Calculated properties

Task: estimate the PET-MAD-S 1.6 (machine-learned potential) result for wurtzite LiI (-2.25% isotropic strain within the (0001) plane).
Answer: volume 31.9 Å³/atom
Experimentally, unstrained LiI (Fm-3m) has a volume of 27.00 Å³/atom (diffraction).

Q: What does PBE+U give for Cs3CoO3 [P21/c]?
A: The volume is 25.7 Å³/atom.

Task: estimate the DFT-r2SCAN result for Mg2SnSiO6 [R3].
Answer: elastic constant C33 279.4 GPa, elastic constant C44 85.56 GPa, Poisson's ratio (Hill average) 0.256, longitudinal speed of sound in a polycrystal 8.030 km/s, transverse speed of sound in a polycrystal 4.601 km/s and elastic Debye temperature 707.6 K

Q: What does DFT-r2SCAN give for K3ScCl6 [Fm-3m]?
A: The volume is 31.3 Å³/atom.

Task: estimate the PBE0 result for KLaHf2O6 [Amm2] (external pressure of 4 GPa).
Answer: calculated smallest direct gap 6.117 eV

Q: What does DFT-PBEsol give for SiGe2C [P-4m2]?
A: The lattice constant a is 3.566 Å, the lattice constant c is 5.160 Å, the density is 4.691 g/cm³, the mean distance to the nearest neighbour is 2.146 Å, the shortest distance from Ge to its first shell of neighbours is 2.085 Å and the longest distance from Ge to its first shell of neighbours is 2.329 Å.

Q: What does MACE-MPA-0 (machine-learned potential) give for AgCd2InSe4 [Cm] (remark: without LO-TO splitting)?
A: The top optical phonon is 197 cm-1.

Task: estimate the DFT-PBEsol result for Ce2BaSnO6 [R3].
Answer: density 6.259 g/cm³, mean distance to the nearest neighbour 2.262 Å, lattice constant a 6.205 Å, lattice constant c 15.09 Å and mean distance from the Ba site to its 6 nearest neighbours 2.769 Å

Q: What does PBE+D3(BJ) give for CdHg2Te3 [C2] (+1.5% uniaxial strain along [100])?
A: The calculated smallest direct gap is 0.577 eV.

Q: What does MACE-MPA-0+D3(BJ) (machine-learned potential) give for Mg5Zn2O7 [C2/m] (+3% [010] uniaxial strain)?
A: The volume is 9.6 Å³/atom.

Task: estimate the PET-OMat-S (machine-learned potential) result for TiSiC2 [R3m].
Answer: bulk modulus 172 GPa

Task: estimate the SevenNet-0 (machine-learned potential) result for TiNb2TaO8 [Pm] (+1.2% isotropic strain within the (010) plane).
Answer: volume 12.0 Å³/atom